crystal & space group & system & expt. & theory & remark & result \\
\hline
Sn₂InY₂ & P4/mbm, tetragonal & - & - & r²SCAN & - & cell length a 7.811 Å; c-axis length 4.420 Å; volumetric mass density 6.527 g/cc; mean nearest-neighbor separation 2.995 Å; smallest interatomic separation 2.870 Å \\
PtSeS & P3m1, trigonal & - & - & LDA & - & N(E) within ~0.4 eV of E_F 0.185 states/eV per atom \\
Zn₃Cd₃TeS₃Se₂ & Cm, monoclinic & neutral Cd vacancy defect (next to 1 S and 3 Se), 36-atom cell, chemical potentials of the pure elements & - & MACE-MPA-0+D3(BJ) (machine-learned potential) & - & defect formation enthalpy ΔH_f 2.01 eV \\
Ga₄AuAgPt₂ & Pm, monoclinic & - & - & r²SCAN & - & volumetric mass density 12.08 g/cc; mean nearest-neighbor separation 2.535 Å; cell length a 5.859 Å; b-axis lattice constant 3.515 Å; c-axis length 6.502 Å; β (conventional cell) 90.15 deg \\
MoZnO₄ & P2/c, monoclinic & Re replacing Zn, on 1 of 4 sublattice sites & - & PBEsol & doubtful: differences from other cells or methods may come from unequal k-meshes, smearings or other settings & largest local magnetic moment (spin contribution) 0.238 Bohr magnetons \\
Y₆Se₂S₃ & P1̄, triclinic & - & - & r2SCAN-L & - & N(E) within ~0.4 eV of E_F 0.605 states/eV per atom \\
CoPS & P2₁/c, monoclinic & (100) slab, thickness t = 10.7 Å & - & r2SCAN+rVV10 & - & surface formation energy 1.03 J/m^2 \\
AlFe₆Ge & P6̄m2, hexagonal & neutral Fe vacancy defect (site 1 of 2), 24-atom supercell & - & LDA & - & N(E) within ~0.4 eV of E_F 0.915 states/eV per atom; degree of spin polarisation around E_F -33.79 %; total magnetization of the cell 36.52 Bohr magnetons; largest local magnetic moment (spin contribution) 2.251 Bohr magnetons \\
Ag2ZnCl4 & I-4 & neutral Ag vacancy (site 1 of 2), 35-atom cell, from the pure elements & - & SOGGA11 & doubtful: it includes the strain energy of another functional's geometry & defect formation enthalpy ΔH_f 0.44 eV \\
Zr₃S₂Te₄ & P3m1, trigonal & Nb replacing Zr (site 2 of 3), on 1 of 12 sublattice sites & - & rVV10 & doubtful & N(E) within ~0.4 eV of E_F 0.393 states/eV per atom \\
ZnAu₄Ge & Fddd, orthorhombic & (010) slab, thickness t = 8.9 Å & - & r²SCAN & - & N(E) within ~0.2 eV of E_F 0.366 states/eV per atom \\
RuBaP & P4/nmm, tetragonal & (101) slab, thickness t = 14.9 Å & - & vdW-DF3-opt2 & - & N(E) within ~0.2 eV of E_F 0.681 states/eV per atom \\
ZnAuLaCa & F4̄3m, cubic & Cu replacing Au, on 1 of 8 sublattice sites & - & HSE06 & - & N(E) within ~0.4 eV of E_F 0.576 states/eV per atom \\
LaNi2In & P63/mmc & Sr substituting for La, 1 in 8 & - & r²SCAN & - & cell length a 4.441 Å; c-axis length 9.497 Å; average distance from the dopant site to its 2 nearest neighbors 2.944 Å; change in cell volume per atom 0.908 % \\
antifluorite Mg₂Ge & Fm3̄m, cubic & Mo replacing Mg, on 1 of 32 sublattice sites & - & PBEsol & doubtful: the moment doesn't fit the electron count, so bands are partly filled on this k-mesh & total magnetization of the cell 2.309 Bohr magnetons; largest local magnetic moment (spin contribution) 1.165 Bohr magnetons \\
Cu₄AgCo & P4mm, tetragonal & (110) slab, thickness t = 7.3 Å & - & HSE06 & - & net magnetic moment μ 0.33 μB per atom \\
Co₄Mn & I4/m, tetragonal & (110) slab, thickness t = 3.9 Å & - & r2SCAN+SOC & - & surface formation energy 2.39 J/m^2 \\
scheelite-type YVO4 & I41/a & Gd substituting for Y, 1 in 4 & - & r²SCAN & - & substitution energy 0.30 eV \\
AlIr₂Pt₃ & Cmmm, orthorhombic & - & - & N12 & - & N(E) within ~0.4 eV of E_F 1.040 states/eV per atom \\
V3WAl2C2 & P3m1 & Mo substituting for V (site 3 of 3), 1 in 12 & - & optB86b-vdW & - & N(E) within ~0.4 eV of E_F 0.579 states/eV per atom \\
zircon-type LuVO4 & I41/amd & Cd substituting for Lu, 1 in 8 & undoped LuVO4 (I41/amd): band gap 3.87 eV (luminescence excitation spectra) & HSE06 & doubtful: the run may have ended in a false, metastable or unconverged electronic or spin state & theoretical maximum bandgap in the neighbourhood of the Fermi energy 4.270 eV; theoretical occupied-unoccupied gap 0.000 eV; largest local magnetic moment (spin contribution) 0.175 Bohr magnetons \\
InNb₅ & P4/mmm, tetragonal & (110) slab, thickness t = 7.2 Å & - & r²SCAN & - & N(E) within ~0.2 eV of E_F 1.324 states/eV per atom \\
Al₂GaInSb₄ & Amm2, orthorhombic & neutral Cu interstitial, 32-atom cell, chemical potentials of the pure elements & - & r²SCAN & - & defect formation enthalpy ΔH_f 1.72 eV \\
Ag6TaNbS8 & P-4m2 & neutral Ag vacancy (site 3 of 3), 32-atom cell & - & HSE06 & - & theoretical maximum bandgap in the neighbourhood of the Fermi energy 2.575 eV; theoretical occupied-unoccupied gap 0.000 eV \\